DFT results

r²SCAN run on Li4YMgN3 (C222) finished: calculated E_g = 2.8 eV
G0W0 with spin-orbit coupling run on ZnLi2GeS4 (Pmn21) finished: calculated E_g = 4.1 eV [experimental value: ZnLi2GeS4 (β, monoclinic, Pc): band gap = 3.49 eV]
DD-r2SCANH with spin-orbit coupling run on Sn6Cu3Ir8Zr7Sc3Li4Sb4 (P2) finished: calculated E_g = 0.8 eV
r²SCAN run on BeZnTe2 (I-42d) finished: calculated E_g = 2.4 eV
HSEsol run on Ca36N11HTe18 (C2) finished: calculated E_g = 0.9 eV
r2SCAN+rVV10 run on Sr4Sb2S (I-42d) finished: calculated E_g = 1.4 eV
r²SCAN run on MgCaLiSiN3 (C2/m) finished: calculated E_g = 3.5 eV [experimental value: MgCaLiSiN3 (C2/m): band gap = 4.6 eV (powder, doped, UV/vis reflectance edge)]
HSE06 with spin-orbit coupling run on PdSeS (P21/c) finished: calculated E_g = 0.8 eV [experimental value: PdSeS (alloy, Pbca): band gap = 0.65 eV]
r²SCAN run on Zr2Ge3 (Pmmn) finished: calculated E_g = 0.0 eV
HSE06 run on BiO2 (P21/c) finished: calculated E_g = 1.3 eV [experimental value: BiO2 (monoclinic, C2/c): optical gap = 2.0 eV (powder, UV-Vis diffuse reflectance)]
r2SCAN+rVV10 run on Na2Ga4Th4N5 (P-3m1) finished: calculated E_g = 0.0 eV
HSE06 run on Cs2CuMnSe2S2 (Fdd2) finished: calculated E_g = 0.8 eV
HSE06 run on V2Mg6O9 (R-3) finished: calculated E_g = 2.9 eV
DD-r2SCANH with spin-orbit coupling run on Ag5YTe4 (P2/c) finished: calculated E_g = 1.3 eV
HSE06 run on As5H3S4 (P1) finished: calculated E_g = 2.7 eV
HSE06 run on PtNiCs4As4 (C2/m) finished: calculated E_g = 1.5 eV
HSE06 run on Ga2Zn3MgSb2N8 (P1) finished: calculated E_g = 2.0 eV
r²SCAN run on AgAl6O9 (P2/m) finished: calculated E_g = 0.0 eV
HSE06+D3 run on BiRu3O9 (R-3) finished: calculated E_g = 1.8 eV
vdW-DF-cx run on YLiSi (P4/nmm) finished: calculated E_g = 0.0 eV
r2SCAN+rVV10 run on ZrTa2S7 (P21/m) finished: calculated E_g = 0.0 eV
r2SCAN+rVV10 run on SnGe6 (R-3) finished: calculated E_g = 0.1 eV
HSE06 run on CdGeO3 perovskite (Pnma) finished: calculated E_g = 2.9 eV
r²SCAN run on Ga2InScN4 (Pc) finished: calculated E_g = 2.4 eV